Simulation summary

AuCuSn2 in P-6m2 by PBE → volume 21.5 Å³ per atom
A15 Ti3Hg in Pm-3n by PBEsol → volume 16.8 Å³ per atom [lab value: volume = 17.44 Å³/atom (diffraction)]
YbSi in Cmcm, +0.8% uniaxial strain along [100] by r2SCAN+D3(BJ) → volume 22.5 Å³ per atom
TaSiCSn in P3m1 by rev-vdW-DF2 → volume 17.3 Å³ per atom
CuCoAl2 in P4/mmm by PBEsol → volume 12.0 Å³ per atom
GaAl3As4 in R3m by GFN1-xTB (tight binding) → volume 22.3 Å³ per atom
PbSiP2 in P3m1, under biaxial strain of -1.6% in the (0001) plane by PBE+D3 → volume 25.5 Å³ per atom
antimony tritelluride in R-3m by LDA → volume 31.4 Å³ per atom [lab value: volume = 31.97 Å³/atom (302 K, diffraction)]
CsCrGeO4 in Pna21 by PBE+U → volume 18.7 Å³ per atom
Tb2Co14Ga3 in R3m by PBE → volume 13.1 Å³ per atom
FeCoPtNi in Pmmm, under biaxial strain of -2% in the (001) plane by PET-OMat-S (machine-learned potential) → volume 12.1 Å³ per atom
SnPbSSe in R3m by SCAN → volume 27.3 Å³ per atom
ThCr2Si2-type LaNi2As2 by r2SCAN → volume 17.2 Å³ per atom
K2MgSnF6 in Fm-3m, at 5 GPa by PBE → volume 15.5 Å³ per atom
Ge3Si in P-4m2, +1.5% uniaxial strain along [100] by PET-OMat-S (machine-learned potential) → volume 23.1 Å³ per atom
InBAlN3 in P21 by PET-OMat-S+D3(BJ) (machine-learned potential) → volume 9.9 Å³ per atom
MgZnNBr in R3m by r2SCAN+rVV10 → volume 14.9 Å³ per atom
WTiO4 in Pnc2 by PBE → volume 10.9 Å³ per atom
Ge3Sc2Se3Te3 in C2/m, at p = 0.5 GPa by MACE-MPA-0 (machine-learned potential) → volume 25.9 Å³ per atom
ordered Cd0.25Hg0.25Zn0.5S in P3m1 by SevenNet-l3i5+D3(BJ) (machine-learned potential) → volume 22.5 Å³ per atom
HfMo3N4 in P4/mmm by PBEsol → volume 10.3 Å³ per atom
CuAu-ordered GaP0.5As0.5 by revTPSS → volume 21.5 Å³ per atom
In3ScAl2N6 in P31m by LAK → volume 13.9 Å³ per atom
MgZn3Se4 in Pm-3m by LDA → volume 18.3 Å³ per atom
Mn3Fe3Sn2 in P4mm by PET-OMat-S (machine-learned potential) → volume 14.1 Å³ per atom
YNbPtZn in Pm, under biaxial strain of +1% in the (001) plane by PBE → volume 19.7 Å³ per atom
Tl2As2SnS6 in P-3 by PBEsol → volume 24.9 Å³ per atom [lab value: volume = 25.17 Å³/atom (diffraction)]
spinel magnesium scandium sulfide by PBEsol → volume 21.1 Å³ per atom [lab value: volume = 21.43 Å³/atom (diffraction)]
Ca2SbH in P-6m2, at 6 GPa by PBEsol → volume 28.4 Å³ per atom
WMoSe4 in P-6m2, +3.6% biaxial strain in the (0001) plane by SevenNet-0+D3(BJ) (machine-learned potential) → volume 21.0 Å³ per atom
CoPtPdZn in Pmm2, under biaxial strain of -2% in the (100) plane by PBE → volume 13.7 Å³ per atom
YAl3N4 in Pm-3m by LDA → volume 10.1 Å³ per atom